Q: What does PET-MAD-S 1.6 (machine-learned potential) give for Rb2LaBiSe4 (space group P2/m)?
A: The Hill-averaged shear modulus G$_{H}$ is 19.35 GPa, the Young's modulus E in the Hill approximation is 48.66 GPa, the Poisson's ratio ν$_{H}$ in the Hill approximation is 0.258, the longitudinal wave velocity of the polycrystalline aggregate is 3.372 km s⁻¹, the aggregate shear-wave velocity V$_{S}$ is 1.927 km s⁻¹ and the elastic Debye temperature θ$_{D}$ is 198.2 K.

Task: estimate the PBEsol result for Li$_{2}$MgZnAs$_{2}$ (space group P-4m2).
Answer: volume 18 Å³/atom

Task: estimate the r²SCAN result for Ti4Mo3Cu (space group Pmmm).
Answer: crystal density 7.335 g cm⁻³, ⟨d$_{NN}$⟩ 2.654 Å, a 3.170 Å, unit-cell parameter b 4.507 Å, c-axis lattice parameter 8.601 Å and mean distance d$_{avg}$ of the 8 nearest atoms from the Cu site 2.724 Å

Task: estimate the r²SCAN result for MgTiAgIn (space group P4mm).
Answer: crystal density 6.464 g cm⁻³, ⟨d$_{NN}$⟩ 2.873 Å, a 3.093 Å, c-axis lattice parameter 7.919 Å and mean distance d$_{avg}$ of the 12 nearest atoms from the Ag site 2.928 Å

Q: What does PBEsol give for Mg$_{2}$CoSn (space group P6$_{3}$/mmc) (-1% [11-20] uniaxial strain)?
A: The lowest q = 0 optical phonon frequency ν$_{opt}$ (minus sign if imaginary) is 82.42 1/cm.

Task: estimate the r²SCAN result for Ru$_{2}$PtPd (space group P4/mmm) (at the lattice parameters of Fe$_{2}$PtPd).
Answer: lowest q = 0 optical phonon frequency ν$_{opt}$ (minus sign if imaginary) 108.5 1/cm

Task: estimate the rMS-RPBEl result for CoV$_{2}$O$_{6}$ (space group C2/m).
Answer: largest local magnetic moment (spin contribution) 2.539 μ_B
Experiment gives CoV2O6 (C2/m) an ordered moment of 4.77 μB (for Co, 4 K, neutron powder diffraction).

Q: What does r2SCAN+rVV10 give for AgMnAlTe$_{3}$ (space group Cm) (remark: not the ground state)?
A: The volume is 31 Å³/atom.

Task: estimate the mBJ result for HfZr2TiO8 (space group P-42m) (+1% biaxial strain in the (100) plane).
Answer: calculated electronic band gap 4.4 eV

Q: What does PBEsol give for Li$_{4}$HF$_{3}$ (space group Pm-3m)?
A: The E$_{form}$ is -2.3 eV atom⁻¹.

Task: estimate the PBEsol+D3 result for cubic RbMgCl$_{3}$ (remark: without LO-TO splitting).
Answer: top zone-centre optical mode 292 1/cm

Q: What does LDA give for Zr$_{2}$Ti$_{2}$CoIrSi$_{4}$ (space group C222) (remark: doubtful: it includes the strain energy of another functional's geometry)?
A: The E$_{form}$ is -0.7 eV atom⁻¹.

Q: What does HSE06 give for Na2AgAsTe4 (space group I-4)?
A: The calculated electronic band gap is 1.1 eV.

Q: What does PBEsol give for BaCd$_{2}$O$_{3}$ (space group P-3m1)?
A: The elastic stiffness coefficient c$_{33}$ is 162.1 GPa, the elastic stiffness coefficient c$_{44}$ is 38.84 GPa, the Poisson's ratio ν$_{H}$ in the Hill approximation is 0.368, the longitudinal wave velocity of the polycrystalline aggregate is 4.580 km s⁻¹, the aggregate shear-wave velocity V$_{S}$ is 2.092 km s⁻¹ and the elastic Debye temperature θ$_{D}$ is 283.5 K.

Q: What does LC-ωPBE give for rock-salt PbSe (under +2.25% shear between [110] and [001])?
A: The calculated lowest direct band-gap energy E$_{dir}$ is 4.264 eV.
Measurements on unstrained PbSe (rocksalt, Fm-3m) find a smallest direct gap of 0.29 eV (300 K).

Q: What does HSE06 give for Ni$_{3}$N (space group P6$_{3}$22) (+2.4% (10-10) biaxial strain)?
A: The calculated electronic band gap is 0.0 eV.